Simulation summary

Crystal, Space group, System, lab value, Functional, Remark, Refractive index, Birefringence
Ag6Mo10O33, P-1, -, -, PBE+U, "it relaxed far from the starting structure; of the electrons alone, at long wavelengths", 2.20, 0.316
BaNd2Ti3O10, No. 11, -, -, PBEsol, "it relaxed far from the starting structure; of the electrons alone, at long wavelengths", 2.32, 0.108
LiMgVO4, Cmcm, -, -, HSE06+D3, "of the electrons alone, at long wavelengths", 1.82, 0.0272
BaTm2CuO5, No. 62, -, -, HSE06, "of the electrons alone, at long wavelengths", 2.04, 0.0529
lawrencite (ferrous chloride), No. 166, -, "refractive index 1.57 (lawrencite, at 589 nm)", HSE06+D3, "D3 may have made this false; of the electrons alone, at long wavelengths", 1.85, 0.183
monoclinic neodymium dititanate, No. 4, -, -, HSE06, "of the electrons alone, at long wavelengths", 2.16, 0.0878
wolframite-type MnMoO4, P2/c, on the r2SCAN+D3 structure, "MnMoO4 (C2/m): refractive index 2.11 (mean index, strongly birefringent)", HSE06, "on the structure from r²SCAN+D3, of the electrons alone, at long wavelengths", 2.52, 0.286
perovskite erbium orthoferrite, -, -, -, PBE+D3, "of the electrons alone, at long wavelengths", 3.56, 0.261
corundum-type Mg4Ta2O9, -, -, -, r2SCAN+D3, "of the electrons alone, at long wavelengths", 1.90, 0.0202
zircon-type ZrSiO4, -, at the r2SCAN geometry, "refractive index 1.926 (zircon, at 589 nm, natural mineral), size of the birefringence 0.059 (zircon, at 589 nm)", "r2SCAN with independent particles and HSE06's gap, at 589 nm", -, 1.91, 0.0591
KTA (potassium titanyl arsenate), -, -, size of the birefringence 0.0863 (at 1064 nm), HSE06, "of the electrons alone, at long wavelengths", 1.79, 0.0844
1:2 ordered perovskite barium magnesium tantalate, -, -, -, r2SCAN, "of the electrons alone, at long wavelengths", 2.06, 0.0238
potassium dimolybdate, No. 2, -, -, HSEsol, "of the electrons alone, at long wavelengths", 1.74, 0.192
TmFeO3, Pnma, -, -, PBE+U, "of the electrons alone, at long wavelengths", 2.49, 0.0860
2H-tin disulfide, No. 164, -, "refractive index 2.85 (at 589 nm, middle principal value), size of the birefringence 0.69 (CdI2 type, single crystal, at 690 nm)", HSE06, "of the electrons alone, at long wavelengths", 2.30, 0.719
indium(I) iodide, No. 63, -, -, r2SCAN0, "of the electrons alone, at long wavelengths", 2.69, 0.155
wurtzite AlN, P63mc, on the r2SCAN structure, "refractive index 2.25 (wurtzite, at 400 nm)", "r2SCAN with independent particles and G0W0's gap, at 589 nm", -, 1.97, 0.0361
Sr2CuO2Br2, No. 139, at the r2SCAN+U+rVV10 geometry, -, HSE06, "on the structure from r²SCAN+U+rVV10, of the electrons alone, at long wavelengths", 1.99, 0.121
CaF2, Fm-3m, on the r2SCAN structure, "refractive index 1.43 (mean index); CaF2 (Fm-3m): size of the birefringence 0.0025 (evaporated film, from columnar microstructure, optic axis normal to film)", "r2SCAN with independent particles and HSE06's gap, at long wavelengths", -, 1.46, 0.000
pyrite iron disulfide, -, -, "refractive index 2.5 (pyrite type, at 496 nm)", revPBE, "of the electrons alone, at long wavelengths", 4.52, 0.000
Mn4Nb2O9, No. 165, r2SCAN+D3 geometry, -, HSE06, "on the structure from r²SCAN+D3, of the electrons alone, at long wavelengths", 2.17, 0.0933
cubic cadmium fluoride, -, -, refractive index 1.55 (at 589 nm), r2SCAN+D3, "of the electrons alone, at long wavelengths", 1.63, 0.000
orthoferrite TbFeO3, -, -, -, PBEsol, "of the electrons alone, at long wavelengths", 3.85, 0.396
alpha-copper(I) azide, -, at the r2SCAN geometry, -, "r2SCAN with independent particles and HSE06's gap, at 589 nm", -, 2.56, 1.24